Simulation summary

- SbAs₇Te₈Se₄ in R3m, no. 160, ISPIN = 1: HSE06+D3 E_f -0.06 eV/atom
- CeSiO4 in I41/amd: r2SCAN E_f -3.35 eV/atom [experiment: formation enthalpy = -1972 kJ/mol (powder, 298 K, oxide melt solution calorimetry)]
- TlTeF₅ in Pnma, no. 62: r2SCAN+rVV10 E_f -2.25 eV/atom
- Ti₃₆Zn₆PN₂₃ in Cm, no. 8, ISPIN = 1: r2SCAN E_f -1.48 eV/atom
- AuPd₂Fe in P4/mmm, no. 123: r2SCAN E_f -0.16 eV/atom
- Hf₅O₂N₅ in C2/m, no. 12: LDA E_f -2.43 eV/atom
- Y3AlN in Pm-3m: r2SCAN+rVV10 E_f -1.09 eV/atom
- Ba2BiFeS5 in Pnma: r2SCANh E_f -1.48 eV/atom